Computed values

With GAM, we obtain for Ga2SnTe (I-42d) an elastic stiffness c44 of 23.23 GPa, a ν (Hill average) of 0.227, a vL (polycrystal) of 3.367 km s⁻¹, a vt (polycrystal) of 2.002 km s⁻¹ and a Debye temperature (elastic) of 204.2 K. Calculations on Au5Ag (Cmmm) with PET-OMAD-S (machine-learned potential) yield a lowest optical phonon frequency at Γ (imaginary shown as negative) of 68.35 cm^-1. Calculations on BiO2 (C2/c) (-2.4% uniaxial strain along [100]) with DFT-r2SCAN yield an energy relative to the unstrained structure of 4.258 meV/atom and a σ_uniaxial (tensile > 0) of -3.973 GPa. With PET-OMat-S (machine-learned potential), we obtain for CdHg2MgSSe3 (Pm) an average volume per atom of 28.5 Å^3/atom. Calculations on Na5InO4 (C2/m) with DFT-HSE06 yield a calculated Eg of 2.08 eV. Calculations on NiSi2P3 (Imm2) (+2% uniaxial deformation along [100]) with DFT-r2SCAN yield a largest P–ligand distance in the first coordination shell of 2.274 Å and a mean ε_trans of -0.501 %. With GFN1-xTB (tight binding), we obtain for Ga4P3As (P3m1) ((11-20) plane strained biaxially by +0.5%) an energy relative to the unstrained structure of 0.475 meV/atom and a mean biaxial stress (tension positive) of 0.668 GPa. Calculations on Cs2AuAs (Cmcm) with rev-vdW-DF2 (remark: doubtful: it includes the strain energy of another functional's geometry) yield a formation energy per atom of -0.51 eV atom⁻¹. With r2SCAN+rVV10, we obtain for Zr4NiPd (I422) a N(E) within ~0.2 eV of EF of 1.007 states/eV per atom. With DFT-r2SCAN, we obtain for InPO4 (I4_1/amd) a lowest optical phonon frequency at Γ (imaginary shown as negative) of 108.2 cm^-1, a directionally averaged lattice thermal conductivity κL at room temperature of 7.822 W/(m·K), a κL perpendicular to c at room temperature of 7.020 W/(m·K), a lattice thermal conductivity κL along c at room temperature of 9.425 W/(m·K) and a lattice thermal conductivity (κxx + κyy + κzz)/3 at room temperature with one isotope per element of 7.834 W/(m·K). With DFT-r2SCAN, we obtain for GeHfO3 (P2_1/m) a volumetric mass density of 7.351 g/cm^3, an avg. NN distance rNN of 2.065 Å, an a-axis length of 5.426 Å, a unit-cell parameter b of 3.332 Å, a length of lattice vector c of 7.810 Å and a lattice parameter β (conventional cell) of 106.8 deg. Calculations on Hf2NbSe2Te4 (P3m1) with DFT-PBEsol yield a N(E) within ~0.2 eV of EF of 0.393 states/eV per atom. With DFT-r2SCAN, we obtain for Na2HgSiS3Se (Cm) (remark: doubtful) a directionally averaged hole effective mass (harmonic mean) of 1.148 m₀. Calculations on NaLi3Be2S4 (Cm) with DFT-r2SCAN yield a formation energy per atom of -1.32 eV atom⁻¹. In experiments on unstrained WS2 (2H, P63/mmc), the band gap is 1.4 eV (bulk, indirect). With HSE06+D3(BJ), we obtain for 2H-WS2 (P63/mmc) (-1% biaxial strain in the (0001) plane) a calculated Eg of 1.60 eV. Calculations on HfTaSi2C4 (P3m1) with MACE-MPA-0 (machine-learned potential) yield an elastic stiffness c44 of 17.01 GPa, a ν (Hill average) of 0.380, a vL (polycrystal) of 5.548 km s⁻¹, a vt (polycrystal) of 2.443 km s⁻¹ and a Debye temperature (elastic) of 351.1 K. Calculations on Pt3Cu2Ge (Cmmm) with DFT-PBEsol (remark: without LO-TO splitting) yield a highest-frequency Γ mode without LO–TO splitting of 219 cm^-1. Calculations on In2GaNSb2 (P3m1) with DFT-PBEsol (remark: without LO-TO splitting) yield a highest-frequency Γ mode without LO–TO splitting of 514 cm^-1. With PBEsol+DMFT, we obtain for Pd2CuAl (Cmmm) a largest long-lived d-shell local moment in the paramagnetic state of 0.019 Bohr magnetons, a largest instantaneous d-shell magnetic moment of 0.656 Bohr magnetons and a m*/m_band of 1.012. Calculations on ZnInAsSe (R3m) with r2SCAN-L yield a directionally averaged hole effective mass (harmonic mean) of 0.112 m₀. Calculations on In2Ga2S3Se (Cm) with r2SCAN+rVV10 yield a calculated Eg of 1.39 eV. With PBEsol on HSE06 bands with spin–orbit coupling, we obtain for MgCdSeTe (R3m) (at 3 GPa) an electron mobility μe in the c direction at room temperature of 494.9 cm2/V·s, a μp at room temperature (isotropic average) of 103.0 cm2/V·s, a basal-plane hole mobility at room temperature of 147.3 cm2/V·s and a hole drift mobility μp (∥ c, T = 300 K) of 14.44 cm2/V·s. Calculations on Hf2TiSiC4 (P3m1) with optB88-vdW yield an average volume per atom of 13.8 Å^3/atom. Calculations on AgCuAl2O4 (P-6m2) (+1% biaxial strain in the (0001) plane) with DFT-PBEsol yield an energy relative to the unstrained structure of 1.820 meV/atom and a mean biaxial stress (tension positive) of 3.431 GPa. With PBEsol+SOC, we obtain for Co3N (P6322) a N(E) within ~0.2 eV of EF of 1.219 states/eV per atom, a maximum spin magnetic moment on a single atom of 0.830 Bohr magnetons and a max. abs. orbital moment on a single atom of 0.028 Bohr magnetons. Calculations on TiSi2C3 (P3m1) (at 5 GPa) with DFT-r2SCAN (remark: without LO-TO splitting) yield a highest-frequency Γ mode without LO–TO splitting of 916 cm^-1. Calculations on In2BNAs2 (Cm) with DFT-PBEsol yield a N(E) within ~0.2 eV of EF of 0.105 states/eV per atom, a Hill-averaged shear modulus GH of 41.77 GPa, a Young's modulus (Voigt–Reuss–Hill average) of 108.4 GPa, a ν (Hill average) of 0.297, a vL (polycrystal) of 4.871 km s⁻¹ and a vt (polycrystal) of 2.617 km s⁻¹. With DFT-PBEsol, we obtain for Hf4N3 (I4/mmm) a room-temperature resistivity of 33.3 μΩ-cm. Calculations on Cd3Be3S2Se4 (P3m1) with DFT-HSE06 yield a calculated lowest direct band-gap energy E_dir of 2.074 eV and a directionally averaged hole effective mass (harmonic mean) of 0.480 m₀. As measured, GaP (F-43m) has a volume of 20.24 Å³/atom (diffraction). Calculations on rock-salt GaP (Fm-3m) with DFT-HSE06 yield an average volume per atom of 16.7 Å^3/atom. Calculations on ZrWSe3Te (P3m1) with HSE12 (remark: doubtful: a label or description may not fit the structure that was computed) yield a calculated Eg of 0.00 eV. Calculations on MgZnTe2 (P-4m2) with DFT-PBEsol (remark: without LO-TO splitting) yield a highest-frequency Γ mode without LO–TO splitting of 298 cm^-1.